Calculated properties

Compound  Space group  System  experiment  Functional  Remark  Result
H₁₈Li₄Mn₃W₂  Imm2  (101)-oriented surface, treated as non-magnetic  -  r2SCAN  -  surface energy γ 0.57 J/m2
BeMgO₃Zn  P6₁  -  -  r2SCAN  -  formation enthalpy -2.46 eV per atom
Al₃CdSb₅  P2₁  -  -  r2SCAN  -  atomic volume 31.6 Å³ per atom
Gd₂Ni₂O₅  P1̄  -  -  r2SCAN+U  -  crystallographic density Dx 7.35 g cm⁻³; decomposition energy (negative if stable) 101 meV/atom
Al₂CuSiTe₆  P2/m  -  -  r2SCAN+rVV10  -  crystallographic density Dx 5.01 g cm⁻³; decomposition energy (negative if stable) 22 meV/atom; cohesive energy Ec 3.45 eV per atom
iron(III) fluoride  I4̄  -  FeF3 (R-3c): volume 12.98 Å³/atom (diffraction)  r2SCANh  -  atomic volume 16.5 Å³ per atom
CuF₂MgO  P6₃/mmc  -  -  r2SCAN  the magnetic order is undecided  maximum atomic magnetic moment μ_max 0.14 μB; μ0M 0.04 T; unsigned degree of spin polarisation at EF 43 %; lowest energy among non-FM spin configurations, referenced to FM 3 meV per magnetic atom
FePtGa  P63/mmc  -  -  r2SCAN  -  formation enthalpy -0.39 eV per atom